{"compound": "spinel ZnCr2S4", "space_group": "Fd-3m", "system": "-0.8% biaxial strain in the (001) plane", "method": "GGA-PBE", "largest spin moment on one atom [μB]": 2.718, "energy relative to the unstrained cell [meV/atom]": 1.156, "mean in-plane stress, positive in tension [GPa]": -1.092}
{"compound": "GeSb₂Te₄", "system": "ultrathin sheet, biaxial in-plane strain ε = +0.75%", "method": "GGA-PBEsol", "remark": "doubtful", "electron affinity [eV]": 4.85}
{"compound": "In₂GaP₃", "space_group": "Imm2, No. 44", "system": "in the In₂GaAs₃ lattice", "method": "DFT-LDA", "shear modulus (Hill average) [GPa]": 36.28, "Young's modulus (Hill average) [GPa]": 85.50, "Poisson's ratio (Hill average)": 0.178, "longitudinal speed of sound in a polycrystal [km/s]": 4.674, "transverse speed of sound in a polycrystal [km/s]": 2.924}
{"compound": "tetragonal rutile SnO₂", "method": "GGA-PBE", "computed smallest direct gap [eV]": 0.772, "lab value": "band gap 3.6 eV (bulk)"}
{"compound": "Rb2Li3NiO4", "space_group": "Ibam", "method": "r²SCAN", "largest spin moment on one atom [μB]": 1.850}
{"compound": "Li₃Ga", "space_group": "Fm-3m, No. 225", "system": "in the Li₃Ag lattice", "method": "DFT-LDA", "mean distance to the nearest neighbour [Å]": 2.699, "mean distance from the Ga site to its 8 nearest neighbours [Å]": 2.699}
{"compound": "zinc-blende CdS", "space_group": "F-43m", "method": "PET-MAD-S 1.6 (machine-learned potential)", "volume [Å³ per atom]": 25.4, "lab value": "volume 24.81 Å³/atom (diffraction)"}
{"compound": "GeSb2S2Te2", "space_group": "R3m", "method": "DFT-LDA", "hole mass (harmonic mean over directions) [m_e]": 0.303}
{"compound": "PtBiSb", "space_group": "R3, No. 146", "system": "-0.5% isotropic strain within the (0001) plane", "method": "PET-MAD-S 1.6 (machine-learned potential)", "volume [Å³ per atom]": 24.3}
{"compound": "Sn₂BiPCl₂", "system": "ultrathin sheet", "method": "PBEsol+D3(BJ)", "computed band gap [eV]": 0.37}
{"compound": "LaPdSb₂", "space_group": "P4/nmm, No. 129", "method": "GGA-PBEsol", "density of states within about 0.2 eV of the Fermi level [states/eV per atom]": 0.667}
{"compound": "LaBiAl₂O₆", "space_group": "P4/nbm, No. 125", "method": "r²SCAN", "volume [Å³ per atom]": 10.8}